Comparing methods with experiment: volume

La6UO12 (R-3)
- calculated, MACE-MPA-0 (machine-learned potential): 16.83 Å³/atom
- calculated, r2SCAN: 16.67 Å³/atom
- calculated, PBEsol: 16.25 Å³/atom
- experiment: 16.62 Å³/atom (diffraction)

LaSiBO5 (P31)
- calculated, r2SCAN: 11.54 Å³/atom
- calculated, r²SCANh: 11.48 Å³/atom
- calculated, HSE06: 11.51 Å³/atom
- experiment: 11.33 Å³/atom (diffraction)

Dy4CrGa12 (Im-3m)
- calculated, r2SCAN: 18.61 Å³/atom
- experiment: 18.53 Å³/atom (295 K, diffraction)

ErCuSi (P63/mmc)
- calculated, r2SCAN: 17.94 Å³/atom
- calculated, PBE: 18.2 Å³/atom
- experiment: 17.96 Å³/atom (diffraction)